When CsFeBP2O9H [P21/c] is calculated with r²SCAN+U, the calculated band gap is 3.03 eV. When Na5HgF8 [I-4] is calculated with r²SCAN, the Hg 5d orbital occupancy per atom is 9.6, the mercury 5d band centre (filled states only, valence band top at zero) is -4.69 eV, the F 2p orbital occupancy per atom is 5.7 and the fluorine 2p band centre (filled states only, valence band top at zero) is -1.32 eV. When C22H20N2O3 [P1] is calculated with r²SCAN+rVV10 shifted to the HSE06 gap, the RI at 589 nm (45° from the c axis) is 1.73, the refractive index at 589 nm for light polarized at 49° to b is 1.77 and the n(589 nm) at 34° from the a axis is 1.84. We ran r²SCAN on In2MgBa8 [C2/m] and found that its C44 is 10.5 GPa, its C55 is 4.7 GPa, its C66 is 10.7 GPa, its C15 is -1.6 GPa, its C25 is -0.2 GPa and its C35 is -0.5 GPa. We ran r²SCAN+rVV10 on C12H9Br2IN2Zn [P-1] and found that its C 2p orbital occupancy per atom is 2.8, its carbon 2p band centre (filled states only, valence band top at zero) is -5.13 eV, its I 5p orbital occupancy per atom is 4.9, its iodine 5p band centre (filled states only, valence band top at zero) is -1.49 eV, its Br 4p orbital occupancy per atom is 5.6 and its bromine 4p band centre (filled states only, valence band top at zero) is -1.16 eV. When AlOsFeTa [F-43m] is calculated with r²SCAN, the average net Bader charge per Ta atom is 1.34 e, the average net Bader charge per Fe atom is -0.60 e, the average net Bader charge per Os atom is -2.77 e and the average net Bader charge per Al atom is 2.04 e. When NiH2I2 [C2/m] is calculated with r²SCAN+U+rVV10, the m*_e (∥ layers) is 2.2 m_e, the n-type DOS effective mass is 7.8 m_e, the conduction band effective density of states N_c at 300 K is 5.4e+20 cm^-3, the energy distance to the next-lowest conduction band with the same spin orientation is 0.00 eV, the valence-band hole effective mass is 0.84 m_e and the in-plane effective mass of holes is 0.56 m_e. We ran r²SCAN on Ag2Pt2Ca5 [Cmce] and found that its Pt 5d orbital occupancy per atom is 9.5, its centroid of the occupied Pt 5d PDOS (E_F = 0) is -2.98 eV, its Ag 4d orbital occupancy per atom is 9.9 and its centroid of the occupied Ag 4d PDOS (E_F = 0) is -5.07 eV. When Au6Cu5As [Immm] is calculated with r²SCAN, the electric field gradient V_zz at As is 5.79 ×10²¹ V/m², the arsenic electric field gradient (EFG) asymmetry parameter is 0.19, the absolute value of eQV_zz/h at the arsenic nucleus is 43.5 MHz and the frequency of the uppermost As NQR line is 21.9 MHz. We ran r²SCAN on ZnRuY2 [Fm-3m] and found that its minimum yttrium–ruthenium bond distance d_min is 3.00 angstrom and its minimum yttrium–zinc bond distance d_min is 3.00 angstrom. We ran r²SCAN+U on PuZn3Rb2F12 [C2/m] and found that its E_form is -3.04 eV atom⁻¹. When GaIr3Sc4 [P4/mmm] is calculated with r²SCAN, the free-carrier plasma frequency is 3.98 eV, the rms band velocity at the Fermi level is 5.24 ×10⁵ m/s, the ρ_0 × λ is 17.1 ×10⁻¹⁶ Ω m², the plasma frequency along the direction where it is lowest is 3.46 eV, the maximum plasma frequency is 4.22 eV and the best-axis ρλ is 15.1 ×10⁻¹⁶ Ω m². When MnCuTlSe2 [I-4m2] is calculated with r²SCAN, the effective mass of electrons is 0.39 m_e. We ran r²SCAN+U on Ni2Fe3TiP6O24 [R3] and found that its mean Bader atomic volume of nickel is 10.2 Å^3, its mean Bader atomic volume of iron is 7.3 Å^3, its mean Bader atomic volume of titanium is 6.8 Å^3, its mean Bader atomic volume of phosphorus is 2.8 Å^3 and its mean Bader atomic volume of oxygen is 14.9 Å^3. When ZnLaGe [P-6m2] is calculated with r²SCAN, the minimum zinc–germanium bond distance d_min is 2.46 angstrom and the minimum lanthanum–zinc bond distance d_min is 3.31 angstrom. We ran r²SCAN+rVV10 on NaTa2Te4 [C2/m] and found that its real part of the dielectric constant at a wavelength of 633 nm is 8.5 and its imaginary relative permittivity (2nk) at 633 nm is 7.0. We ran r²SCAN on adamite-type Zn2PO5H and found that its V/N is 11.1 Å^3/atom. When Zn2PO5H (P-1) is measured, the volume is 10.82 Å³/atom (diffraction). When Ga3Au4Ca2Sb [P-4m2] is calculated with r²SCAN, the D(E_F) with spin-orbit interaction is 0.44 per eV per atom. When U2Na5Cl12 [P-1] is calculated with r²SCAN+U, the ρ × λ (worst axis) is 772 ×10⁻¹⁶ Ω m² and the degree of spin polarization of the current is 100 %. We ran r²SCAN on GaNiMg2Ba [P4/mmm] and found that its ħω_p (intraband, unscreened) is 2.59 eV, its smallest eigenvalue of the unscreened plasma frequency tensor is 2.49 eV, its position of the lowest plasmon resonance is 10.80 eV, its solar absorptance α_s (opaque) is 51 %, its daylight transmittance of a 10 nm film is 19 % and its width of the energy range where the principal components of Re ε differ in sign is 0.00 eV. When SnPtY2 [P21/m] is calculated with r²SCAN, the G is 39.3 GPa, the elastic modulus is 102 GPa, the transverse contraction ratio is 0.29, the crystal density is 8.13 g/cm³, the inverse volume compressibility is 79.6 GPa and the A_U is 1.5. We ran r²SCAN on Pd13Cr3 [Amm2] and found that its V/N is 14.8 Å^3/atom. We ran r²SCAN+U on CrPO4 [Pnma] and found that its Cr atomic magnetic moment μ(Cr) is 2.41 Bohr magnetons. Measurements on CrPO4 (Cmcm) find an ordered moment of 2.55 μB (for Cr, 5 K, powder neutron diffraction). We ran r²SCAN+rVV10 on Sn5AsTe4 [I4/mmm] and found that its centroid of the occupied As 4p PDOS (E_F = 0) is -2.52 eV, its Te 5s orbital occupancy per atom is 1.8, its centroid of the occupied Te 5s PDOS (E_F = 0) is -11.45 eV, its Te 5p orbital occupancy per atom is 4.3 and its centroid of the occupied Te 5p PDOS (E_F = 0) is -3.03 eV.